First-principles data

According to HSE06 hybrid DFT, RbCl2F [P4/mmm] has a calculated smallest direct gap of 4.005 eV. At the HISS level, Y2C3N6 [C2/m] shows a calculated smallest direct gap of 4.351 eV, a shear modulus (Hill average) of 50.24 GPa, a Young's modulus (Hill average) of 131.2 GPa, a Poisson's ratio (Hill average) of 0.306, a longitudinal speed of sound in a polycrystal of 7.101 km/s and a transverse speed of sound in a polycrystal of 3.753 km/s. According to DFT (PBEsol), MgIn2Se4 [I-42m] (+1.6% biaxial strain in the (110) plane, other dimensions held) has a calculated smallest direct gap of 0.913 eV. According to HSE06 hybrid DFT, beta-PbO2 has a calculated smallest direct gap of 0.487 eV. According to B1WC, ordered Rb0.5Na0.5MgSb [P4mm] has a calculated smallest direct gap of 1.685 eV. According to SCAN0, SnHgS2 [R-3m] has a calculated smallest direct gap of 1.953 eV. As measured, unstrained CuInS2 (chalcopyrite, I-42d) has a band gap of 1.53 eV (single crystal, 300 K, spectroscopic ellipsometry). At the TPSSh level, CuAu-ordered CuInS2 [P-4m2] (under biaxial strain of +2% in the (100) plane) shows a calculated smallest direct gap of 0.665 eV, an energy relative to the unstrained cell of 5.377 meV/atom and a mean in-plane stress, positive in tension of 2.369 GPa. At the DFT (PBEsol) level, ordered ZnS0.25Se0.25Te0.5 [Cm] (uniaxial strain ∥ [010]: +3%) shows a calculated smallest direct gap of 0.300 eV. According to HSE06 hybrid DFT, Hf2SnZrSe8 [P3m1] has a calculated smallest direct gap of 1.704 eV and a hole mass (harmonic mean over directions) of 0.294 m_e. At the B3PW91 level, Cs3NaTe [Pm-3m] shows a calculated smallest direct gap of 1.331 eV. At the HSE06 hybrid DFT level, ordered In0.375Ga0.625As [R3m] shows a calculated smallest direct gap of 0.588 eV. According to HSE06 hybrid DFT, Ba4P2O [Cmce] (under biaxial strain of +0.5% in the (001) plane) has a calculated smallest direct gap of 1.606 eV, an energy relative to the unstrained cell of 0.306 meV/atom and a mean in-plane stress, positive in tension of 0.305 GPa. According to HSE06 hybrid DFT, RbNa2SbO4 [I-42m] (+3% equibiaxial strain in (001), other strain components zero) has a calculated smallest direct gap of 4.341 eV. At the AM05 level, YSc4AlN6 [Pmmm] (remark: doubtful: the gap is so narrow that the bands may be crossed or inverted) shows a calculated smallest direct gap of 0.092 eV. At the LAK level, K2CdBr2Cl2 [C2/m] shows a calculated smallest direct gap of 4.338 eV. At the HSE06+D3(BJ) level, AsF4 [P1] (under an applied pressure of 4.5 GPa) shows a calculated smallest direct gap of 7.133 eV.